Cu2HgSnSe2Te2 (Fmm2)
functional: SevenNet-0 (machine-learned potential)
energy of formation: -0.2 eV per atom

ordered ZnS0.875Se0.125 (P3m1)
functional: HSE06
remark: doubtful: it includes the strain energy of another functional's geometry
energy of formation: -0.9 eV per atom

TaVSn2 (Imm2)
functional: HSE06
energy of formation: -0.1 eV per atom

In2O3 (indium(III) oxide) (P6_3/mmc)
functional: r2SCAN
energy of formation: -1.8 eV per atom
measured: In2O3 (Ia-3): formation enthalpy -930.9 kJ/mol, or -1.93 eV/atom (298 K)

H2InI2Br3 (P1)
functional: PBEsol+D3(BJ)
energy of formation: -0.8 eV per atom

MnFeCo6B4 (Amm2)
functional: HSE06
energy of formation: -0.2 eV per atom

PbCdS2 (C2/m)
functional: r2SCAN+rVV10+SOC
remark: doubtful: it includes the strain energy of another functional's geometry
energy of formation: -0.7 eV per atom

BaSr2CdTe4 (P2/m)
functional: rSCAN
remark: doubtful: it includes the strain energy of another functional's geometry
energy of formation: -1.5 eV per atom

ordered In0.2Al0.8As0.4P0.6 (R3m)
functional: MACE-MPA-0 (machine-learned potential)
energy of formation: -0.5 eV per atom

NaLiMgSe2 (I-4m2)
functional: HSE06
energy of formation: -1.3 eV per atom

SnInPSe (P3m1)
functional: r2SCAN+D3(BJ)
energy of formation: -0.3 eV per atom

Ti2IrAl5 (C222)
functional: rSCAN
energy of formation: -0.5 eV per atom

Cr4C5 (I4/m)
functional: HSE06
energy of formation: 1.0 eV per atom

Ti4Pt (R-3m)
functional: r2SCAN+SOC
energy of formation: -0.5 eV per atom

ordered Mg0.2Hg0.8S0.2Te0.8 (Imm2)
functional: optB86b-vdW
remark: doubtful: it includes the strain energy of another functional's geometry
energy of formation: -0.3 eV per atom

Cs2SrI3Cl (Immm)
functional: PBEsol
energy of formation: -1.9 eV per atom

AgCuFe2O4 (P-6m2)
functional: optB88-vdW
remark: doubtful: it includes the strain energy of another functional's geometry
energy of formation: -1.1 eV per atom

YAl2 (yttrium dialuminide) (P6/mmm)
functional: TM
energy of formation: -0.5 eV per atom
measured: YAl2 (Fd-3m): formation enthalpy -160.4 kJ/mol (Calvet calorimetry)

Cs2ZnCl4F (P4/mmm)
functional: r2SCAN
energy of formation: -1.8 eV per atom

ordered Ga0.5Al0.5As0.75Sb0.25 (Fmm2)
functional: WC
energy of formation: -0.3 eV per atom

ordered Hf0.5Ti0.5Te2 (I-4m2)
functional: TPSS
remark: doubtful: it includes the strain energy of another functional's geometry
energy of formation: -0.6 eV per atom

In3Al4As7 (R3m)
functional: HSE06
energy of formation: -0.5 eV per atom

MnGeO3 (manganese metagermanate) (Pmma)
functional: LDA
remark: not the ground state; doubtful: it includes the strain energy of another functional's geometry
energy of formation: -1.7 eV per atom

SrW2Si2C (P4/mmm)
functional: rVV10
energy of formation: -0.2 eV per atom

Sb2S2Te (R3m)
functional: HSE06+D3(BJ)
remark: doubtful: it includes the strain energy of another functional's geometry
energy of formation: -0.2 eV per atom

Cs4TeHI (I4mm)
functional: PBEsol
energy of formation: -1.0 eV per atom

Au2Ag2In (C2/m)
functional: optB88-vdW
remark: doubtful: it includes the strain energy of another functional's geometry
energy of formation: -0.1 eV per atom

Hf4CN3 (Pm-3m)
functional: MS0
energy of formation: -1.6 eV per atom

Ga2TeSe (P4mm)
functional: PBEsol
energy of formation: -0.3 eV per atom

TlLiCd3O4 (Cm)
functional: r2SCAN
energy of formation: -1.2 eV per atom

MnTiNbAu (P4mm)
functional: HSE06
energy of formation: -0.2 eV per atom

BiSBr (bismuth sulfobromide) (P3m1)
functional: LDA
remark: doubtful: it includes the strain energy of another functional's geometry
energy of formation: -0.7 eV per atom
measured: BiSBr (Pnma): formation enthalpy -168 kJ/mol (give or take 0.02, at 298 K, from decomposition pressures)